First-principles data

* Cs2AgBiCl6 double perovskite: vdW-DF3-opt2 effective isotropic shear modulus μ 10.9 GPa, Young's modulus of a randomly oriented polycrystal 29.3 GPa, ν_iso 0.340, elastic modulus C11 51.6 GPa, elastic modulus C12 19.9 GPa, elastic modulus C13 19.9 GPa [expt.: C11 = 42.8 GPa (single crystal, 293 K, Brillouin light scattering), C12 = 21.2 GPa (single crystal, 293 K, Brillouin light scattering)]
* eitelite Na2Mg(CO3)2: PBE0 effective isotropic shear modulus μ 38.6 GPa, Young's modulus of a randomly oriented polycrystal 97.6 GPa, ν_iso 0.266, elastic modulus C11 178 GPa, elastic modulus C12 46.7 GPa, elastic modulus C13 27.1 GPa
* A15 Cr3Si: revPBE effective isotropic shear modulus μ 151 GPa, Young's modulus of a randomly oriented polycrystal 374 GPa, ν_iso 0.238, elastic modulus C11 465 GPa, elastic modulus C12 124 GPa, elastic modulus C13 124 GPa [expt.: shear modulus = 137 GPa, Young's modulus = 351 GPa, Poisson's ratio = 0.286, C11 = 416 GPa, C12 = 98.7 GPa]
* tetragonal MoSi2: PBE+D3 effective isotropic shear modulus μ 196 GPa, Young's modulus of a randomly oriented polycrystal 455 GPa, ν_iso 0.160, elastic modulus C11 422 GPa, elastic modulus C12 124 GPa, elastic modulus C13 96.1 GPa [expt.: shear modulus = 166.5 GPa (tetragonal, sample density 6.041 g/cm3, about 97% dense), Young's modulus = 407 GPa, Poisson's ratio = 0.17 (ceramic), C11 = 417 GPa, C12 = 104.2 GPa, C13 = 83.8 GPa]